Calculated properties

Ni2SiGe (Pmc21), (010) surface, 16.9 Å film
functional: PBE
vacuum work function: 4.1 eV

PtSSe, Cl-on-S substitution in a sheet, 1 in 12
functional: PW91
remark: doubtful
vacuum work function: 5.1 eV

osbornite (TiN), (001) surface, 8.3 Å film
functional: PBE
vacuum work function: 2.8 eV
measured: TiN (Fm-3m): work function = 3.74 eV

HfNbS₄ (hafnium niobium sulfide), 2D form, under +1% of biaxial strain in its plane
functional: PBEsol
vacuum work function: 5.4 eV

Li-Ag-Sn compound Li₂AgSn (F-43m), (110) surface, 9.3 Å film
functional: PBE
vacuum work function: 4.1 eV

W-Al compound WAl₁₂ (Im-3), (001) surface, 11.3 Å film
functional: PBEsol
vacuum work function: 4.1 eV

Sr-La-Bi compound SrLaBi (I4/mmm), (100) surface, 9.8 Å film
functional: r²SCAN
vacuum work function: 2.8 eV

FeNiB2 (Pmn21), (100) surface, 9.2 Å film
functional: PBE
remark: doubtful
vacuum work function: 5.1 eV

CoAgSb₂ (cobalt silver antimonide) (P-3m1), (10-10) surface, 7.0 Å film
functional: LDA
vacuum work function: 4.8 eV

Co₃Ge₂ (cobalt germanide) (P-6m2), (11-20) surface, 5.9 Å film
functional: PBE
vacuum work function: 4.8 eV

1T-VTe₂ (P-3m1), 2D form, 1 layer
functional: rev-vdW-DF2
vacuum work function: 4.8 eV
measured: VTe2 (P-3m1): work function = 4.7 eV (film, 1 layer, (001) face, 300 K, synchrotron photoemission)

NbC (niobium carbide) (P6₃/mmc), (10-10) surface, 6.4 Å film
functional: PBE
vacuum work function: 3.9 eV
measured: NbC (Fm-3m): work function = 3.8 eV